trigonal RbLiZnF6 in No. 149 / LDA (remark: without LO-TO splitting) / highest Γ-point phonon frequency 506 1/cm
CrB-type NbB in Cmcm, +0.8% biaxial strain in the (001) plane / r²SCAN (remark: without LO-TO splitting) / highest Γ-point phonon frequency 617 1/cm
tetragonal ZnPbBi2 in No. 122, on the lattice of ZnSnBi2 / HSE (remark: without LO-TO splitting) / highest Γ-point phonon frequency 178 1/cm
LN-type zinc metatitanate, -1.5% uniaxial strain along [0001] / GGA-PBEsol (remark: without LO-TO splitting) / highest Γ-point phonon frequency 770 1/cm
Y3PdGa2 in P4/mmm / HSE (remark: without LO-TO splitting) / highest Γ-point phonon frequency 177 1/cm
tetragonal Ta4WRe in No. 123 / GGA-PBEsol (remark: without LO-TO splitting) / highest Γ-point phonon frequency 202 1/cm
Ga3AlPN3 in Pm, +1.6% uniaxial strain along [100], other dimensions held / r²SCAN (remark: without LO-TO splitting) / highest Γ-point phonon frequency 622 1/cm
monoclinic WSeTe in No. 12, -3% biaxial strain in the (100) plane, other dimensions held / rVV10 (remark: without LO-TO splitting) / highest Γ-point phonon frequency 281 1/cm
cubic Rb2SrCdCl6 in No. 225 / r²SCAN (remark: without LO-TO splitting) / highest Γ-point phonon frequency 292 1/cm
InGaPAs in P3m1, +1.6% biaxial strain in the (10-10) plane / PET-OMAD-S (machine-learned potential) (remark: without LO-TO splitting) / highest Γ-point phonon frequency 339 1/cm
trigonal ZrNb3C2P2 in No. 156 / PET-MAD-S 1.6 (machine-learned potential) (remark: without LO-TO splitting) / highest Γ-point phonon frequency 545 1/cm
trigonal ordered Ba0.5Sr0.5AgP in No. 164, -1.2% biaxial strain in the (0001) plane / PET-MAD-S 1.6 (machine-learned potential) (remark: without LO-TO splitting) / highest Γ-point phonon frequency 237 1/cm
ZnO in F-43m, -1.6% uniaxial strain along [110] / optB86b-vdW (remark: without LO-TO splitting) / highest Γ-point phonon frequency 390 1/cm; vs measured: ZnO (P63mc): highest zone-centre phonon = 552 cm⁻¹ (the silent B1 mode, at 10 K, by inelastic neutron scattering, on a single crystal)
monoclinic ordered In0.5Al0.5P0.75Sb0.25 in No. 8 / GGA-PBEsol (remark: without LO-TO splitting) / highest Γ-point phonon frequency 430 1/cm
monoclinic Hf2TiNbN4 in No. 10 / MACE-MPA-0 (machine-learned potential) (remark: without LO-TO splitting) / highest Γ-point phonon frequency 530 1/cm
gamma′-tetranickel nitride, +2.4% biaxial strain in the (001) plane, other dimensions held / CHGNet 0.3.0 (machine-learned potential) (remark: without LO-TO splitting) / highest Γ-point phonon frequency 325 1/cm